Calculations on CaCuBN (#129) with PET-OMAD-S (machine-learned potential) yield a mean atomic volume of 12.0 A^3/atom.

Calculations on La2Y2Pt2O (I4/mmm) with DFT (PBEsol) yield a mean atomic volume of 22.5 A^3/atom.

Calculations on SrCa3Rh4Sn4 (I4mm) with r2SCAN+D3(BJ)-ATM yield a mean atomic volume of 23.5 A^3/atom.

Calculations on WAl4 (#87) with optB88-vdW yield a mean atomic volume of 15.5 A^3/atom.

Experiment gives HgAl2Se4 (I-4) a volume of 24.99 Å³/atom (diffraction). Calculations on HgAl2Se4 (#111) with r2SCAN meta-GGA yield a mean atomic volume of 26.0 A^3/atom.

Calculations on Na2SrSnCl6 (#146) with PBEsol+D3 (remark: doubtful: it relaxed to a cell whose proportions differ from the given one's by over 8%) yield a mean atomic volume of 26.6 A^3/atom.

With PET-OMAD-S (machine-learned potential), we obtain for Sc3Au2Zn3 (#189) a mean atomic volume of 18.3 A^3/atom.

Calculations on Ti2C (#164) with DFT (PBEsol) yield a mean atomic volume of 13.0 A^3/atom.

With HSEsol, we obtain for Gd3AlC (#221) (-3.6% equibiaxial strain in (001)) a mean atomic volume of 22.4 A^3/atom.

With SevenNet-l3i5 (machine-learned potential), we obtain for Ca3ZnSn2 (P4/mmm) a mean atomic volume of 27.4 A^3/atom.

Calculations on Mg7In (#225) with SOGGA yield a mean atomic volume of 22.4 A^3/atom.

Calculations on Na3SeO4H (#215) with DFT (PBEsol) yield a mean atomic volume of 14.3 A^3/atom.

Calculations on HfTa2Nb2 (#2) with r2SCAN meta-GGA yield a mean atomic volume of 18.8 A^3/atom.

Calculations on NaCaCdSb (#216) with PET-OMAD-S (machine-learned potential) yield a mean atomic volume of 26.3 A^3/atom.

With DFT-LDA, we obtain for ordered Ga0.75Al0.25Sb (#38) a mean atomic volume of 27.9 A^3/atom.

With r2SCAN meta-GGA, we obtain for Zn2PtO4 (#65) a mean atomic volume of 11.4 A^3/atom.